crystal; symmetry; case; functional; remark; result; observed
NW2; I41/amd; -; DFT (PBE); -; density of states within about 0.2 eV of the Fermi energy 0.563 states/eV per atom; -
TiS2; P-3m1; +2.4% biaxial strain in the (0001) plane; LDA (VWN); doubtful; density of states within about 0.2 eV of the Fermi energy 0.179 states/eV per atom; -
Si; I4/mmm; initial space group: Immm; RPBE; -; "density of states within about 0.2 eV of the Fermi energy 0.401 states/eV per atom; average band velocity magnitude at E_F 17.86 10⁵ m/s"; -
AuCd2Ge2Pt; R-3m; -; DFT (PBE); -; density of states within about 0.2 eV of the Fermi energy 0.335 states/eV per atom; -
NbV; Pm-3m; -; PBE+SOC; -; "density of states within about 0.2 eV of the Fermi energy 1.884 states/eV per atom; average band velocity magnitude at E_F 3.870 10⁵ m/s"; -
marcasite FeTe2; -; -; rev-vdW-DF2; doubtful; density of states within about 0.2 eV of the Fermi energy 0.119 states/eV per atom; -
AlBi2Cl2Nb; P2/m; -; PBE+D3(BJ); -; density of states within about 0.2 eV of the Fermi energy 0.644 states/eV per atom; -
CoGe2PtSi2; R-3m; -; RPBE; -; density of states within about 0.2 eV of the Fermi energy 0.272 states/eV per atom; -
Br2MoP2W; P-6m2; -; rVV10; -; density of states within about 0.2 eV of the Fermi energy 0.936 states/eV per atom; -
CoCuSi4; R-3m; biaxially strained by +3% in the (0001) plane; DFT (PBE); -; "density of states within about 0.2 eV of the Fermi energy 0.305 states/eV per atom; strain-induced change in total energy 18.50 meV per atom; average in-plane stress (σ_xx + σ_yy)/2 (tensile > 0) 6.799 GPa"; -
CuInLi2; Fm-3m; -; DFT (PBE); -; "density of states within about 0.2 eV of the Fermi energy 0.304 states/eV per atom; average band velocity magnitude at E_F 10.53 10⁵ m/s; isotropic shear modulus μ (Hill approximation) 20.98 GPa; VRH-averaged elastic modulus E 54.37 GPa; second-order elastic constant C11 52.60 GPa; second-order elastic constant C12 40.35 GPa"; -
AgTa2; P-3m1; constrained to the Mo2Ag lattice; DFT (PBE); -; "density of states within about 0.2 eV of the Fermi energy 0.979 states/eV per atom; average band velocity magnitude at E_F 3.713 10⁵ m/s; polarization-averaged intraband plasma energy 6.131 eV; bare in-plane plasma frequency ω_p,ab 4.869 eV; free-carrier plasma energy in the c direction 8.083 eV; direction-averaged ρλ 7.216 10⁻¹⁶ Ω m²"; -
CoCuSi2; Pmn21; constrained to the CoAuSi2 lattice; r2SCAN meta-GGA; -; density of states within about 0.2 eV of the Fermi energy 0.451 states/eV per atom; -
BaPd2CTe; P4mm; -; DFT (PBE); -; density of states within about 0.2 eV of the Fermi energy 0.402 states/eV per atom; -
InGa2N2As; P3m1; -; DFT (PBEsol); -; density of states within about 0.2 eV of the Fermi energy 0.094 states/eV per atom; -
Ge3Sn; P-6m2; -; DFT (PBE); -; density of states within about 0.2 eV of the Fermi energy 0.452 states/eV per atom; -
Ti4Fe2O; C2/m; -; r2SCAN meta-GGA; doubtful; density of states within about 0.2 eV of the Fermi energy 0.818 states/eV per atom; -
Ir3NiGeSi3; Pm; -; DFT-LDA; -; density of states within about 0.2 eV of the Fermi energy 0.262 states/eV per atom; -
TaSbS5; I4mm; -; DFT (PBEsol); -; density of states within about 0.2 eV of the Fermi energy 0.418 states/eV per atom; -
Co2Fe2Mn; Fmmm; biaxially strained by -2% in the (001) plane; DFT (PBEsol); -; "density of states within about 0.2 eV of the Fermi energy 1.364 states/eV per atom; spin polarization P close to the Fermi level -17.02 %; max. atomic spin moment m_s 2.279 Bohr magnetons"; -
Au3CuSn4; C2/m; ε_biax = +2% in the (001) plane, all other strains zero; DFT (PBEsol); -; "density of states within about 0.2 eV of the Fermi energy 0.344 states/eV per atom; strain-induced change in total energy 9.574 meV per atom; average in-plane stress (σ_xx + σ_yy)/2 (tensile > 0) 3.575 GPa"; -
CN2SiTi2; P3m1; -; r²SCAN+rVV10; -; density of states within about 0.2 eV of the Fermi energy 0.204 states/eV per atom; -
NbO6Sr2Ti; P4/mmm; biaxially strained by -1.5% in the (001) plane; DFT-LDA; -; density of states within about 0.2 eV of the Fermi energy 0.203 states/eV per atom; -
CrS4V; P-6m2; -; DFT-LDA; -; "density of states within about 0.2 eV of the Fermi energy 0.505 states/eV per atom; max. atomic spin moment m_s 0.000 Bohr magnetons"; -
Al2CuIr; P3m1; -; DFT (PBEsol); -; "density of states within about 0.2 eV of the Fermi energy 0.402 states/eV per atom; average band velocity magnitude at E_F 6.488 10⁵ m/s; polarization-averaged intraband plasma energy 6.639 eV; bare in-plane plasma frequency ω_p,ab 6.719 eV; free-carrier plasma energy in the c direction 6.478 eV; direction-averaged ρλ 8.993 10⁻¹⁶ Ω m²"; -
ReSTe; R3m; at 6 GPa; PBE+D3(BJ); -; "density of states within about 0.2 eV of the Fermi energy 0.664 states/eV per atom; average band velocity magnitude at E_F 3.697 10⁵ m/s"; -
PdH; Fm-3m; -0.8% biaxial strain in the (001) plane; DFT (PBEsol); -; "density of states within about 0.2 eV of the Fermi energy 0.234 states/eV per atom; average band velocity magnitude at E_F 7.758 10⁵ m/s; strain-induced change in total energy 0.540 meV per atom; average in-plane stress (σ_xx + σ_yy)/2 (tensile > 0) -1.231 GPa"; -
CuTa2; P4/mmm; -; LDA (VWN); -; "density of states within about 0.2 eV of the Fermi energy 0.646 states/eV per atom; average band velocity magnitude at E_F 4.438 10⁵ m/s"; -
AlB2Fe2 MAB phase; -; biaxially strained by +1.6% in the (001) plane; DFT (PBEsol); -; "density of states within about 0.2 eV of the Fermi energy 0.479 states/eV per atom; spin polarization P close to the Fermi level -12.90 %; max. atomic spin moment m_s 1.283 Bohr magnetons"; unstrained AlB2Fe2 (Cmmm): ordered moment = 1.22 μB (for Fe, 5 K, SQUID saturation magnetization per Fe atom)
hcp Ag; P63/mmc; -; SCC-DFTB (tight binding); -; "density of states within about 0.2 eV of the Fermi energy 0.351 states/eV per atom; average band velocity magnitude at E_F 11.26 10⁵ m/s; energy relative to the face-centred cubic (fcc) structure -0.21 meV per atom"; -
Ag6Mg; I4/mmm; +1% uniaxial strain parallel to [100]; vdW-DF-cx; -; "density of states within about 0.2 eV of the Fermi energy 0.281 states/eV per atom; strain-induced change in total energy 0.067 meV per atom; σ (uniaxial, tension positive) 0.218 GPa"; -
GeNi2Si; P21/m; at 2.5 GPa; DFT (PBEsol); -; density of states within about 0.2 eV of the Fermi energy 0.282 states/eV per atom; -